Simulation summary

Within r²SCAN+D4, C16 Zr2Ni [I4/mcm] is found to have an isotropic shear modulus of 18.0 GPa, an isotropic Young's modulus of 51.4 GPa, an isotropic Poisson's ratio of 0.431, an elastic constant C11 of 167 GPa, an elastic constant C12 of 137 GPa and an elastic constant C13 of 89.8 GPa. Measurements on it find a C11 of 154.77 GPa (single crystal, 293 K), a C12 of 128.2 GPa (single crystal, 293 K) and a C13 of 85.7 GPa (single crystal, 293 K). Measurements on Zr2Ni (I4/mcm) find a Young's modulus of 76.82 GPa (polycrystal, film, nanoindentation). Within HSEsol, alpha-germanium telluride [R3m] is found to have a volume of 26.5 Å³ per atom. As measured, GeTe (Fm-3m) has a volume of 26.81 Å³/atom (diffraction). Within revPBE+D3, MgGa2S4 (magnesium thiogallate) [C2/c] is found to have an electronic permittivity of 5.80. Within BLYP, anduoite (ruthenium diarsenide) is found to have a formation energy of -0.24 eV per atom. spinel cadmium chromite was studied in PBE+U (remark: the highest polar mode's), where its TO phonon at Γ equals 562 cm⁻¹. Within HSE06+D3, monoclinic gallium telluride [C2/m] (remark: without LO-TO splitting) is found to have a highest zone-center phonon of 294 cm⁻¹. As measured, it has a highest zone-centre phonon of 284 cm⁻¹ (Raman scattering). YAG (YAG) [Ia-3d] was studied in PBE+D3 (remark: the highest of several), where its LO phonon at Γ equals 835 cm⁻¹. Within HSE06+D3, tetradymite-type Sb2Te2Se [R-3m] is found to have a lattice constant a of 4.124 Å and a lattice constant c of 30.100 Å. Measurements on it find a = 4.178, c = 29.896 Å (rhombohedral tetradymite, 300 K, hexagonal setting, powder XRD).